DFT results

Q: What does BLYP+D3(BJ) give for the (010) surface of CaAs2 [P21/m] (5.7 Å film) (remark: doubtful: it includes the strain energy of another functional's geometry)?
A: The surface energy is 1.24 J/m².

Task: estimate the HISS result for the orthorhombic Zr3TaN2(010) surface [#63] (film 11.0 angstroms in thickness).
Answer: density of states within about 0.2 eV of the Fermi level 0.483 states/eV per atom

Q: What does PBEsol give for the tetragonal Ru4AuAl5(110) surface [#123] (film 6.4 angstroms in thickness)?
A: The surface energy is 2.13 J/m².

Task: estimate the r2SCAN result for the neutral Ir vacancy (VIr) (next to 8 Al and 2 Pt) in tetragonal Ir2PtCuAl8 [#89] (24-atom simulation cell).
Answer: density of states within about 0.4 eV of the Fermi level 0.371 states/eV per atom

Q: What does PBEsol give for the (11-20) surface of In2Al2AsSb3 [P3m1] (8.8 Å film)?
A: The ionization potential is 4.98 eV.

Task: estimate the r²SCAN+SOC result for tetragonal TaNbW2 [#123].
Answer: density of states within about 0.4 eV of the Fermi level 0.749 states/eV per atom

Q: What does r²SCAN+SOC give for the (11-20) surface of LaYS2 [R-3m] (3.9 Å film)?
A: The work function is 2.40 eV.

Q: What does v2-sregTM give for tetragonal SrRuSb2 [#129] (remark: doubtful)?
A: The density of states within about 0.2 eV of the Fermi level is 0.412 states/eV per atom.

Q: What does PET-MAD-S 1.6 (machine-learned potential) give for Ca substituting for Ti in AlB2-type TiB2 [P6/mmm] (1 in 8)?
A: The substitution energy is 3.87 eV.

Task: estimate the HSE06 result for the orthorhombic CuPtSb(001) surface [#64] (film 6.4 angstroms in thickness) (remark: doubtful).
Answer: work function 4.68 eV

Q: What does LDA give for monoclinic Rb2TiBr4I2 [#12]?
A: The theoretical smallest direct gap is 1.169 eV.

Task: estimate the r2SCAN result for a neutral In interstitial in InAl3P4 [Cm] (48-atom cell).
Answer: theoretical widest gap near the Fermi level 1.143 eV and theoretical gap between filled and empty levels 0.000 eV

Task: estimate the GAM result for the hexagonal BaCaAs2(11-20) surface [#187] (film 7.1 angstroms in thickness) (remark: doubtful: the cells may differ in a second way, such as a distortion that only some of them made, so their differences needn't come from the stated change).
Answer: work function 2.69 eV

Q: What does HSE06 give for a (101) film of Ir3Si (about 11 Å thick)?
A: The density of states within about 0.2 eV of the Fermi level is 0.432 states/eV per atom.

Task: estimate the r2SCAN result for the monoclinic Au7Ag2In2(110) surface [#12] (film 6.2 angstroms in thickness).
Answer: mean distance to the nearest neighbour 2.712 Å, distance between the film's outermost nuclei 4.423 Å and shortest distance between two atoms 2.625 Å

Task: estimate the BEEF-vdW result for neutral Fe on the Nb site (FeNb) in tetragonal NbFe2Pd [#123] (32-atom host supercell, chemical potentials taken from the elemental phases) (remark: doubtful: it includes the strain energy of another functional's geometry).
Answer: formation energy 0.68 eV

Task: estimate the HSE06 result for monoclinic ZrTiNbN3 [#15] (remark: doubtful: it includes the strain energy of another functional's geometry).
Answer: formation energy -1.55 eV per atom

Task: estimate the rVV10 result for 1T-HfTe2.
Answer: density of states within about 0.4 eV of the Fermi level 0.273 states/eV per atom

Task: estimate the LDA result for a two-dimensional structure of rhombohedral FePbO3 [#148] (2-layer-thick film) (remark: doubtful).
Answer: work function 3.67 eV

Task: estimate the r2SCAN result for the neutral Ba vacancy (VBa) (next to 6 Ag and 1 Ga) in orthorhombic Ba4Ag3Ga [#25] (32-atom simulation cell).
Answer: density of states within about 0.4 eV of the Fermi level 0.753 states/eV per atom

Q: What does r2SCAN give for Ni?
A: The density of states within about 0.4 eV of the Fermi level is 1.218 states/eV per atom, the spin polarisation near the Fermi level is -75.06 % and the largest spin moment on one atom is 0.708 μB.
In experiments on Ni (Fm-3m), the ordered moment is 0.62 μB (for Ni, neutron scattering).

Q: What does LDA give for a two-dimensional structure of alpha-SnO (layer number N = 1)?
A: The electron affinity is 2.78 eV.
When SnO (P4/nmm) is measured, the electron affinity is 3.8 eV (printed film about 4 nm thick, UPS).

Q: What does r2SCAN give for Ir substituting for Si in cubic CaSiO3 perovskite [Pm-3m] (1 in 7)?
A: The lattice constant a is 3.624 Å, the mean distance from the doped site to its 6 nearest neighbours is 1.952 Å and the change in volume per atom is 4.500 %.

Q: What does PBEsol give for the trigonal TlCrOsO6(11-20) surface [#149] (film 7.6 angstroms in thickness)?
A: The mean distance to the nearest neighbour is 1.895 Å, the distance between the film's outermost nuclei is 7.978 Å and the shortest distance between two atoms is 1.564 Å.

Q: What does HSE06 give for the (010) surface of MnFe3Co [Imm2] (3.5 Å film) (remark: doubtful: the result may owe much to the strain of another method's geometry)?
A: The net magnetic moment is 2.99 μB per atom.

Task: estimate the HSEsol result for a sheet of InSbO3 [R-3] (3 layers).
Answer: theoretical band gap 4.21 eV

Q: What does PBEsol give for tetragonal Hf2TaNi [#123]?
A: The density of states within about 0.2 eV of the Fermi level is 0.782 states/eV per atom, the mean Fermi velocity is 3.648 10⁵ m/s, the shear modulus (Hill average) is 47.25 GPa, the Young's modulus (Hill average) is 129.0 GPa, the elastic constant C11 is 242.3 GPa and the elastic constant C12 is 94.73 GPa.

Q: What does HSE06 give for Y2Pd4CuGa3 [P-4m2]?
A: The density of states within about 0.4 eV of the Fermi level is 0.431 states/eV per atom.

Q: What does HSE06 give for the orthorhombic Sr2CeO4(010) surface [#55] (film 15.4 angstroms in thickness)?
A: The theoretical smallest direct gap is 4.120 eV.

Task: estimate the HSE06 result for the (101) surface of TiCuGeSi [P4/nmm] (10.0 Å film) (remark: doubtful: it includes the strain energy of another functional's geometry).
Answer: surface energy 1.96 J/m²

Q: What does PBEsol give for the tetragonal MgAg2TiSe4(100) surface [#82] (film 11.8 angstroms in thickness)?
A: The surface energy is 0.25 J/m².

Q: What does HSE06 give for the cubic RhO2(110) surface [#205] (film 6.8 angstroms in thickness) (remark: doubtful: it includes the strain energy of another functional's geometry)?
A: The surface energy is 1.72 J/m².